Computed values

Calculations on YCo3Ge2 (P6/mmm, hexagonal) with GGA-PBE yield a ρ of 7.76 g/cm^3, a decomposition energy (negative if stable) of 36 meV per atom, an atomization energy per atom of 4.92 eV atom⁻¹ and a density of states at the Fermi level of 0.44 per eV per atom.
With r2SCAN+rVV10, we obtain for Tl3Ag2BiTe4 (C2/m, monoclinic) a formation enthalpy of -0.26 eV atom⁻¹.
With isotropic Eliashberg theory in PBEsol, we obtain for ThCr2Si2-type YIr2Si2 an isotropic Migdal–Eliashberg critical temperature of 0.0 K. In the lab, YIr2Si2 (P4/nmm) shows a superconducting temperature of 2.52 K (by heat capacity, on a polycrystal).
With r2SCAN+rVV10, we obtain for Nb4NiP (P4/mcc) a magnetic moment per atom of 0.00 Bohr magnetons per atom.
Calculations on AgSn4Te4I (I4/m, tetragonal) (temperature: 600) with PET-OMAD, anharmonic (SCPH), on a structure that the potential relaxed and DFT didn't yield a static ω_min in the supercell (SCPH, ML potential, T = 600 K) of 17 cm^-1, a static frequency of the softest cell-doubling mode at 600 K (SCPH, machine-learned potential) of 22 cm^-1, a static SCPH frequency of the lowest zone-center optical mode at 600 K using an MLIP of 27 cm^-1, a static frequency of the lowest Γ-point optical phonon, if polar, at 600 K from SCPH with a machine-learned potential of 27 cm^-1, an anharmonicity metric σA (MLFF-based SCPH, T = 600 K) of 0.51 and a SCPH atomic volume at 600 K using a machine learning interatomic potential of 31.49 Å³/atom.
With r²SCAN, we obtain for rhombohedral Cr2Se3 a ρ of 5.53 g/cm^3, a decomposition energy (negative if stable) of -26 meV per atom, an atomization energy per atom of 3.75 eV atom⁻¹ and a density of states at the Fermi level of 0.03 per eV per atom. In experiments on Cr2Se3 (M (monoclinic, I2/m), C2/m), the density is 5.84 g/cm³ (X-ray density). In experiments on Cr2Se3 (phase not stated), the cohesive energy is 3.47 eV per atom (heats of formation).
Calculations on CsTlPo4 (P4/mmm) with r2SCAN+rVV10 yield a solar absorption efficiency of a flat surface of 34 %, a LSPR quality factor −ε′/ε″ (λ = 633 nm) of 3.97, a power reflection coefficient at 633 nm of 70 %, a T_vis (daylight, 10 nm thick film) of 81 % and a reflectance contrast between polarisations at 633 nm of 69 points.
With GGA-PBEsol, we obtain for CaSb2 (P21/m, monoclinic) a ξ_clean of 1320 nm, a twice the first moment of the Eliashberg function α²F(ω) of 58 meV², a superconducting gap variation over the Fermi surface of 176 %, a defect-free London length λL of 49 nm and an ωln of 8.2 meV.
With r²SCAN, we obtain for Li3PO2S2 (Pca21, orthorhombic) a mean atomic volume of 13.9 Å³/atom.
Calculations on Na3VO4 (Pmn21) with HSE yield a computed minimum direct band gap of 5.83 eV.
Calculations on PdPt2S6 (P3m1, trigonal) with r2SCAN+rVV10 yield a formation enthalpy of -0.38 eV atom⁻¹.
With r2SCAN, from the optical spectrum, we obtain for perovskite SrPdH3 a Drude plasma frequency of 5.57 eV.
Calculations on LaPt2Au3 (P6/mmm) (element: La) with PET-MAD, harmonic (on a structure that the potential relaxed and DFT didn't) yield a lowest Γ-point optical phonon frequency from a machine-learned potential (negative if imaginary) of 27 cm^-1, a MLIP highest zone-center phonon frequency without the non-analytical correction of 201 cm^-1, a MLIP-predicted frequency of the softest cell-doubling mode (negative for an unstable mode) of 12 cm^-1, a wavenumber of the largest imaginary mode from a machine-learned force field (written as negative, 0 if absent) of 0 cm^-1, a maximum phonon frequency (machine-learning potential) of 217 cm^-1 and a mean phonon frequency ⟨ω⟩ (MLIP) of 92 cm^-1.
Calculations on TeSeO4 (P42/m, tetragonal) (window: 120 400) with r²SCAN yield a highest Γ-point phonon frequency without LO–TO splitting of 907 cm^-1.
With r²SCAN, we obtain for BiCuSe2 (R-3m, rhombohedral) a mean atomic volume of 22.4 Å³/atom.
With GGA-PBE, we obtain for YCoNi2B2 (Cmmm, orthorhombic) a ρ of 7.15 g/cm^3, a decomposition energy (negative if stable) of 42 meV per atom, an atomization energy per atom of 5.69 eV atom⁻¹ and a density of states at the Fermi level of 0.38 per eV per atom.